Simulation summary

ordered BiSc0.5In1.5N3 [C2] by GW (G₀W₀@PBE) → theoretical direct gap E_g,dir 0.571 eV
WSeS [P-6m2], -1.2% biaxial strain in the (0001) plane by HSE06@PBE → theoretical direct gap E_g,dir 2.205 eV; vs measured: WSeS (alloy, P63/mmc): optical gap = 1.77 eV (1 layer, micro-photoluminescence peak)
GaB7N4P4 [Pmm2] by GFN1-xTB (tight binding) → theoretical direct gap E_g,dir 0.529 eV
rhombohedral barium titanate, -2% (0001) biaxial strain by revPBE → theoretical direct gap E_g,dir 3.189 eV; vs measured: unstrained BaTiO3 (tetragonal, P4mm): smallest direct gap = 3.13 eV (single crystal, 298 K, from k^2 extrapolation, optical absorption edge)
villiaumite (sodium fluoride) by HSE03 → theoretical direct gap E_g,dir 8.618 eV; vs measured: band gap = 11.5 eV
Hf3S5Se [P3m1] by GW (G₀W₀@PBE) → theoretical direct gap E_g,dir 2.267 eV; vs measured: Hf3S5Se (alloy, P-3m1): band gap = 1.73 eV (300 K, optical absorption edge)
Sc2Sn2S5, ultrathin sheet by WC+SOC → theoretical direct gap E_g,dir 0.776 eV
Sn3As4 [P-43m] by HSE06 hybrid DFT → theoretical direct gap E_g,dir 1.165 eV
KLiTa2O6 [R3] by HSE06 hybrid DFT → theoretical direct gap E_g,dir 4.349 eV
CsAuBr2Cl [Cm] by HSE06@PBE (remark: doubtful: the step to a band edge, which was taken from another method's bands, may not hold here) → theoretical direct gap E_g,dir 0.697 eV
lead sulfide (PbS) [Fm-3m], in the unit cell of BaS by DFT (PBE) → theoretical direct gap E_g,dir 0.962 eV; vs measured: unstrained PbS (rocksalt, Fm-3m): smallest direct gap = 0.41 eV (300 K, direct)
ordered MoS1.75Se0.25 [Pm], +2.25% [010] uniaxial strain, lateral dimensions fixed by PBE+D3(BJ) → theoretical direct gap E_g,dir 1.356 eV